Computed values

Crystal, Space group, System, Theory, Remark, Calculated band-gap energy [eV], experiment
ordered HgS0.25Te0.75, Amm2, -, hybrid DFT (HSE06), -, 0.0, -
CsH2N, Cm, -, hybrid DFT (HSE06), -, 3.1, -
MgO2, Pa-3, -, DFT-LDA, -, 3.7, "MgO2 (Pa-3): optical gap = 4.41 eV (nanostructure, UV-Vis absorption)"
ordered YNiGe0.5Si0.5, P-6m2, -, revTPSS, -, 0.0, -
InGa2Al3Se3S3, P31m, -, TPSSh, -, 2.2, -
Cu3BaO4, Cmmm, -, hybrid DFT (HSE06), doubtful, 2.6, -
InLiS2, P-3m1, -, DFT (PBEsol), -, 1.8, InLiS2 (Pna21): band gap = 3.59 eV (298 K)
KClF2, P63/mmc, -, evGW0@PBEsol, -, 8.4, -
TaAlPb2O6, Fm-3m, at the lattice parameters of Ba2AlTaO6, hybrid DFT (HSE06), -, 3.8, -
Al2Pd, Fm-3m, -, WC, -, 0.0, -
Ga5P2AsSb2, I-4m2, on the lattice of In5P2AsSb2, DFT (PBEsol), -, 0.0, -
RuNb3Ti, R3m, -, rev-vdW-DF2, -, 0.0, -